Within PBEsol, PbFe$_2$ZrO$_6$ (#155) (remark: doubtful) is found to have a volume of 10.8 Å³ per atom.
Within SevenNet-0 (machine-learned potential), Sc$_3$IrO (#167) is found to have a volume of 15.4 Å³ per atom.
CuAu-ordered Ga$_2$PAs was studied in rev-vdW-DF2, where its volume equals 22.2 Å³ per atom.
Within PBEsol, Ti$_2$V$_2$C$_3$ (#12) (-2.25% biaxial strain in the (001) plane) is found to have a volume of 10.2 Å³ per atom.
Within optB88-vdW, beta-quartz SiO$_2$ is found to have a volume of 13.8 Å³ per atom. As measured, SiO2 (P6222) has a volume of 13.23 Å³/atom (diffraction).
LuInPbCl6 (P312) was studied in SevenNet-0 (machine-learned potential), where its volume equals 34.1 Å³ per atom.
Within PET-MAD-S 1.6+D3(BJ) (machine-learned potential), Cd4SeSTe2 (Aem2) is found to have a volume of 30.4 Å³ per atom.
Within r2SCAN, SrTiO$_3$ (#87) is found to have a volume of 14.1 Å³ per atom. When SrTiO3 (Pm-3m) is measured, the volume is 11.91 Å³/atom (diffraction).